Within r²SCAN+rVV10, Cs2Nb3Tc3S6 (Pm) is found to have a modulus of rigidity (G) of 19 GPa and a Young's modulus of 50 GPa.
Within DFT (r2SCAN), Mo2TcB2 (P4/mbm) is found to have a modulus of rigidity (G) of 169 GPa and a Young's modulus of 433 GPa.
TaV₂Re₃ (P4/mmm, #123) (no spin) was studied in DFT (r2SCAN), where its modulus of rigidity (G) equals 149 GPa and its Young's modulus equals 383 GPa.
YAuIn (P-62m) was studied in DFT (r2SCAN), where its modulus of rigidity (G) equals 45 GPa and its Young's modulus equals 116 GPa.
Tb2TiB6 (P6/mmm) was studied in DFT (PBE), where its modulus of rigidity (G) equals 177 GPa and its Young's modulus equals 403 GPa.
Within DFT (r2SCAN), CrGe (C2/m) is found to have a modulus of rigidity (G) of 80.6 GPa and a Young's modulus of 180 GPa.
Within DFT (r2SCAN), Na₂ZnH₄ (I4̄2d, #122) is found to have a modulus of rigidity (G) of 8.9 GPa and a Young's modulus of 23 GPa.
Within r²SCAN+rVV10, AcPdSb (F4̄3m, #216) is found to have a modulus of rigidity (G) of 24 GPa and a Young's modulus of 64 GPa.
Within r²SCAN+rVV10, rubidium aluminum sulfate (P3̄, #147) is found to have a modulus of rigidity (G) of 35 GPa and a Young's modulus of 79 GPa.
Within DFT (PBE), LiRh₂Ir (Imm2, #44) is found to have a modulus of rigidity (G) of 91 GPa and a Young's modulus of 236 GPa.
beryllium silicate (I4̄2d, #122) was studied in DFT (PBE), where its modulus of rigidity (G) equals 117 GPa and its Young's modulus equals 291 GPa. Experiment gives Be2SiO4 (phenacite, R-3) a shear modulus of 98.9 GPa (single crystal, 298 K, isotropic average).
Within r²SCAN+rVV10, KTi₂VO₆ (Cmcm, #63) is found to have a modulus of rigidity (G) of 32 GPa and a Young's modulus of 83 GPa.
Cs3AgZn2As3 (P-62m) was studied in r²SCAN+rVV10, where its modulus of rigidity (G) equals 18 GPa and its Young's modulus equals 46 GPa.
CrSn₂NbO₆ (R3, #146) was studied in r²SCAN+rVV10, where its modulus of rigidity (G) equals 29 GPa and its Young's modulus equals 69 GPa.
Rb₂MgSb₄O₁₂ (P3̄1m, #162) was studied in r²SCAN+rVV10, where its modulus of rigidity (G) equals 20 GPa and its Young's modulus equals 53 GPa.
Mo2IrB2 (Pnnm) (no spin) was studied in DFT (r2SCAN), where its modulus of rigidity (G) equals 154 GPa and its Young's modulus equals 400 GPa.
Within DFT (r2SCAN), ScTiV2B6 (Amm2) is found to have a modulus of rigidity (G) of 228.2 GPa and a Young's modulus of 524 GPa.
Within DFT (r2SCAN), Hf₂BeB₃ (P6₃/mmc, #194) is found to have a modulus of rigidity (G) of 210.4 GPa and a Young's modulus of 480 GPa.
Sc₃SnB₄ (Pmmm, #47) was studied in DFT (PBE), where its modulus of rigidity (G) equals 102 GPa and its Young's modulus equals 242 GPa.
La₇As₂Se₆ (Fm3̄m, #225) was studied in DFT (r2SCAN), where its modulus of rigidity (G) equals 34 GPa and its Young's modulus equals 87 GPa.
Within DFT (r2SCAN), TiRu₃B (Pm3̄m, #221) is found to have a modulus of rigidity (G) of 159.1 GPa and a Young's modulus of 397 GPa.
Y3Ir2Pt2Ga4 (Immm) was studied in DFT (PBE), where its modulus of rigidity (G) equals 21.6 GPa and its Young's modulus equals 61 GPa.
211 MAX phase chromium aluminum carbide was studied in DFT (r2SCAN), where its modulus of rigidity (G) equals 134 GPa and its Young's modulus equals 317 GPa. Experimentally, it has a shear modulus of 105 GPa (polycrystal, ultrasonic speeds of sound) and a Young's modulus of 299 GPa (polycrystal, parallel to compaction direction, sample density 4.95 g/cm3).
Cr₃AlB₂ (Pmmm, #47) was studied in DFT (r2SCAN), where its modulus of rigidity (G) equals 172 GPa and its Young's modulus equals 396 GPa.
Pb₂AlAsO₆ (R3, #146) was studied in r²SCAN+rVV10, where its modulus of rigidity (G) equals 33 GPa and its Young's modulus equals 80 GPa.
Within DFT (r2SCAN), lithium carbonate (C2, #5) is found to have a modulus of rigidity (G) of 16.2 GPa and a Young's modulus of 43 GPa.
LiTi₃C₂ (P6₃/mmc, #194) was studied in DFT (r2SCAN), where its modulus of rigidity (G) equals 44 GPa and its Young's modulus equals 112 GPa.
Within r²SCAN+rVV10, NaRu₂As₂ (I4/mmm, #139) is found to have a modulus of rigidity (G) of 41 GPa and a Young's modulus of 106 GPa.
Within DFT (r2SCAN), UTa₄N₄ (I4/m, #87) is found to have a modulus of rigidity (G) of 102 GPa and a Young's modulus of 271 GPa.
Within r²SCAN+rVV10, AgS₃I (Pmna, #53) is found to have a modulus of rigidity (G) of 9 GPa and a Young's modulus of 24 GPa.
K₂NaInAs₂ (Ibam, #72) was studied in r²SCAN+rVV10, where its modulus of rigidity (G) equals 15 GPa and its Young's modulus equals 37 GPa.
KSO₄ (P1̄, #2) was studied in r²SCAN+rVV10, where its modulus of rigidity (G) equals 13 GPa and its Young's modulus equals 34 GPa.